Calculated properties

Crystal & Space group & Case & experiment & Method & Volume per atom [Å³ per atom] \\
\hline
MoPbSbO$_4$ & P4$_2$/m & - & - & r2SCAN+U+rVV10 & 17 \\
anti-Ruddlesden-Popper Sr4Sb2O & I4/mmm & - & - & r2SCAN+rVV10 & 30 \\
SrS2O7 & Pa-3 & - & - & r2SCAN & 20 \\
Ti$_3$La$_2$O$_9$ & C2/m & - & - & r2SCAN+rVV10 & 12 \\
Al$_7$Pd$_{16}$Ce$_6$ & I4mm & - & - & r2SCAN & 18 \\
ordered MnGe$_{0.25}$Si$_{0.75}$ & R3 & - & - & r2SCAN & 12 \\
IrGa$_7$In$_6$Cu$_{14}$O$_{28}$ & P-3 & - & - & r2SCANh & 12 \\
BeMg$_2$AsBrCl$_2$ & P-3m1 & - & - & r2SCAN & 22 \\
NaBaLaSiO5 & Ima2, No. 46 & - & - & r2SCAN & 15 \\
Cu$_5$Ni$_2$Zr$_2$ & C2/m & - & - & PBEsol & 13 \\
Ta2AlB6 & P6/mmm & - & - & PBEsol & 9 \\
In$_5$Nb$_2$ & P4/mbm & - & - & r2SCAN & 22 \\
α-PbO2-type SnO2 & Pbcn & - & SnO2 (P42/mnm): volume = 11.91 Å³/atom (diffraction) & r2SCAN & 12 \\
KC$_2$Sb & Immm & - & - & r2SCAN & 22 \\
W$_3$AlN$_6$ & P6$_3$/mcm & - & - & r2SCAN & 11 \\
InHfPt$_2$ & Fm-3m & - & - & PBEsol & 18 \\
CaFeMoSb2(PO4)6 & R3 & - & - & r2SCAN+U & 13 \\
Mo4MnSiB2 & I4/mcm & - & - & r2SCAN & 12 \\
TlOsHf$_2$ & P4/mmm & - & - & r2SCAN & 20 \\
TaHfBiO$_6$ & Pna2$_1$ & - & - & r2SCAN & 13 \\
GaCsH$_3$ & C2/m & - & - & r2SCAN & 22 \\
Cs4La7Th5Ge10Se14 & P3m1 & - & - & r2SCAN & 31 \\
Zr$_3$N$_4$ & R3m & - & Zr3N4 (I-43d): volume = 10.94 Å³/atom (diffraction) & PBEsol & 13 \\
Rh6In3AsS4 & P2 & - & - & HSE06 & 17 \\
MnCaF$_4$ & P4/mmm & - & - & r2SCAN+U & 12 \\
Ta & Cmmm & - & Ta (P-421m): volume = 18.44 Å³/atom (295 K, diffraction) & r2SCAN & 18 \\
Cd$_{12}$Mg$_5$Sr$_7$As$_{16}$ & P-3m1 & - & - & r2SCAN+rVV10 & 25 \\
HfS$_3$ & P2$_1$/m & - & - & r2SCAN+rVV10 & 20 \\
SrB2O4 & P21/c & - & SrB2O4 (Pbcn): volume = 12.26 Å³/atom (293 K, diffraction) & r2SCAN+rVV10 & 10 \\
NiMnFeSb$_2$P$_6$O$_{24}$ & P1 & - & - & r2SCAN+U & 12 \\
Ti$_5$ScN$_4$ & P-1 & - & - & PBEsol & 12 \\
MgSO4 & R-3c & no spin & MgSO4 (Pnma): volume = 11.39 Å³/atom (300 K, diffraction) & r2SCAN & 12 \\